[PBE] MgCdZnSe3 in P3m1, on the lattice of MgCdZnS3: mh* (harmonic average over directions) = 0.331 m_e
[PBEsol] O₈TaTiV₂ in Cm, (001) in-plane biaxial strain of -1%: volume = 11.8 Å3/atom
[PBE+D3(BJ)] W3VS6Se2 in Imm2: density = 7.443 g/cm^3, nearest-neighbor distance averaged over all atoms = 2.402 Å, cell length a = 3.185 Å, unit cell dimension b = 24.21 Å, unit-cell edge length c = 5.513 Å, mean V-site bond distance (CN = 6) = 2.357 Å
[PBE] CoGeNiSi in Pmn2₁: largest Co–ligand distance in the first coordination shell = 2.845 Å
[r²SCAN] In₃Na₅O₄ in Pmm2, [010] axis strained uniaxially by +1%: largest In–ligand distance in the first coordination shell = 2.274 Å
[vdW-DF-C09] CaCdS₃Zn in P3m1, (0001) in-plane biaxial strain of +2%: volume = 25.4 Å3/atom
[GLLB-SC] BaMgNNa₂O₈P in P3: electron band mass = 0.87 m_e
[MACE-MPA-0 (machine-learned potential)] N₂TaV in Amm2: lowest zone-center optical phonon frequency (negative if imaginary) = 92.18 cm-1
[PET-OMAD-S (machine-learned potential)] SSeSn₂ in R3̄m, (101̄0) in-plane biaxial strain of -3% (remark: without LO-TO splitting): highest phonon wavenumber at q = 0 (without LO–TO splitting) = 182 cm-1
[PET-OMAD-S (machine-learned potential)] GaSb in P63/mmc: volume = 23.5 Å3/atom
[LDA] ZrSe2 in P63/mmc: volume = 23.4 Å3/atom
[PBEsol] HfO₄Sn in Cmmm, uniaxial [100] strain of +2.4%, laterally clamped: lowest zone-center optical phonon frequency (negative if imaginary) = 114.4 cm-1
[PBEsol] KAlO2 in Fd-3m: GH = 36.67 GPa, VRH Young's modulus = 97.53 GPa, C11 = 113.0 GPa, C12 = 86.72 GPa, C44 = 70.60 GPa
[PBEsol] FeB-type BTi, (001) in-plane biaxial strain of +1.6%: volume = 10.7 Å3/atom [measured: unstrained BTi (Pnma): volume 10.67 Å³/atom (diffraction)]
[MACE-MPA-0 (machine-learned potential)] Pb2SSe in P4/mmm, +2% uniaxial strain along [001] (remark: without LO-TO splitting): highest phonon wavenumber at q = 0 (without LO–TO splitting) = 80 cm-1
[PET-OMAD-S (machine-learned potential)] B2 AgMg: longitudinal sound speed in the polycrystalline material = 4.074 km/s, speed of sound (shear waves, polycrystal) = 2.089 km/s, Debye temperature ΘD from the average sound velocity = 267.6 K